Computed values

According to HSE06@PBE, Cd3TeS2 [Cmc21] (+3.6% uniaxial strain along [100], other dimensions held) has a theoretical smallest direct gap of 1.619 eV.
At the r2SCAN+D3(BJ) level, monoclinic Se [P2₁/c, No. 14] (-1.5% equibiaxial strain in (001)) shows a theoretical smallest direct gap of 1.436 eV. In experiments on unstrained Se (β, P21/c), the band gap is 1.74 eV.
According to GGA-PBE, tetragonal BaC₂ [I4/mmm, No. 139] has a theoretical smallest direct gap of 2.323 eV.
According to WC, orthorhombic HfSnO₄ [Pmn2₁, No. 31] (at p = 20 GPa) has a theoretical smallest direct gap of 3.340 eV.
At the GGA-PBEsol level, rhombohedral Zn₂SSe [R3m, No. 160] shows a theoretical smallest direct gap of 1.423 eV.
At the HSE level, cubic AlP shows a theoretical smallest direct gap of 4.150 eV. As measured, it has a smallest direct gap of 3.6 eV (cubic, 4.2 K, at Γ point).
According to PBE0, WSSe [P-3m1] (-2.4% uniaxial strain along [1-100]) has a theoretical smallest direct gap of 3.163 eV. Experimentally, WSSe (alloy, P63/mmc) has an optical gap of 1.77 eV (1 layer, micro-photoluminescence peak).
According to HSE, orthorhombic YSc₆InN₈ [Pmm2, No. 25] has a theoretical smallest direct gap of 1.342 eV.
At the GGA-PBE level, rhombohedral MgScGaO₄ [R3m, No. 160] (+1% axial strain along [0001] at fixed cross-section) shows a theoretical smallest direct gap of 3.263 eV.
At the rev-vdW-DF2 level, WS2 [P63/mmc] shows a theoretical smallest direct gap of 1.848 eV. In experiments on it, the smallest direct gap is 1.97 eV (roughly, as the A exciton's energy, at an unstated temperature, by spectroscopic ellipsometry, on exfoliated multilayer flakes).
At the HSE level, a two-dimensional (2D) nanosheet of SnGeBi₄S₈ shows a theoretical smallest direct gap of 1.338 eV.
At the HSE03 level, a two-dimensional (2D) nanosheet of SnGePCl (ε_biax = +1.5% in plane) shows a theoretical smallest direct gap of 1.625 eV.
At the GGA-PBEsol level, trigonal RbAgCl₂ [P3̄m1, No. 164] shows a theoretical smallest direct gap of 2.491 eV.
At the GGA-PBEsol level, a sheet of CdBi2Te4 shows a theoretical smallest direct gap of 1.100 eV.
According to DFT-LDA, orthorhombic W₃MoO₁₂ [Pmm2, No. 25] (remark: doubtful: the gap is so narrow that the bands may be crossed or inverted) has a theoretical smallest direct gap of 0.158 eV.
According to PBE+D3(BJ), ZnS [P3m1] has a theoretical smallest direct gap of 1.977 eV. In experiments on ZnS (sphalerite, F-43m), the band gap is 3.8 eV (p-type).